DFT results

ordered Ta₁.₅Nb₀.₅O₅ (#25) by PBE0@PBE -> calculated electronic band gap 4.3 eV
tungsten triselenide (#129) by PET-OMAD-S (machine-learned potential) (remark: doubtful: it relaxed to a cell whose proportions differ from the given one's by over 8%) -> c11 68.70 GPa, c12 56.42 GPa, c13 11.53 GPa, c33 12.80 GPa, c44 -2.10 GPa
ZrSnS₂Se₂ (#10) by optB88-vdW (remark: doubtful: it includes the strain energy of another functional's geometry) -> E_form -0.9 eV atom⁻¹
ordered Sn₀.₂₅Si₀.₇₅O₂ (#5) by RPBE (remark: doubtful) -> hole conductivity effective mass (directional harmonic mean) 4.122 m_0
Ga₇N₂P₅ (#160), under biaxial strain of +0.5% in the (0001) plane by GFN1-xTB (tight binding) -> elastic strain energy 0.487 meV/atom, average in-plane normal stress (+ tensile, − compressive) 0.779 GPa
LaPd₃B (#221) by DFT-PBE -> volume 17 Å³/atom; vs expt.: volume = 15.13 Å³/atom (diffraction)
α-sodium disulfide (#189), under biaxial strain of -2% in the (0001) plane by DFT-PBE -> hole conductivity effective mass (directional harmonic mean) 1.043 m_0, elastic strain energy 4.521 meV/atom, average in-plane normal stress (+ tensile, − compressive) -1.403 GPa
magnetite (iron(II,III) oxide), under biaxial strain of -1.2% in the (001) plane by DFT-PBE (remark: not the ground state) -> calculated density 5.021 g cm⁻³, mean nearest-neighbour distance 1.965 Å, min. Fe–1NN distance 1.929 Å, maximum first-shell bond length around iron 2.111 Å, ε⊥ (normal to the (001) plane) 1.579 %; vs expt.: unstrained Fe3O4 (magnetite, Fd-3m): density = 5.17 g/cm³
KScO₂ (#166), under uniaxial strain of -3% in the [11̄00] direction by DFT (LDA) -> volume 13 Å³/atom
scandium niobate (#115) by DFT (LDA) -> calculated minimum vertical band gap 2.098 eV; vs expt.: ScNbO4 (monoclinic wolframite-type, P2/c): band gap = 4.8 eV (powder, UV-vis diffuse reflectance)
Mo2SSeTe2 (P3m1), -1% biaxial strain in the (0001) plane by rev-vdW-DF2 (remark: doubtful: the gap is so narrow that the bands may be crossed or inverted) -> calculated electronic band gap 0.1 eV
In₂GaAs₂Sb (#164) by DFT-r2SCAN -> DOS within ~0.2 eV of EF 0.428 states/eV per atom
La₂FeSnO₆ (#225), 10 GPa by PBEsol+U -> calculated electronic band gap 0.0 eV
Mg₃SnZn₂O₆ (#8) by DFT-PBEsol -> hole conductivity effective mass (directional harmonic mean) 1.953 m_0
anatase-type tin dioxide, under biaxial strain of -3% in the (100) plane by DFT-r2SCAN -> calculated electronic band gap 2.6 eV; vs expt.: SnO2 (P42/mnm): band gap = 3.6 eV (n-type)
Y₂ScInN₄ (#8) by DFT-PBE -> volume 14 Å³/atom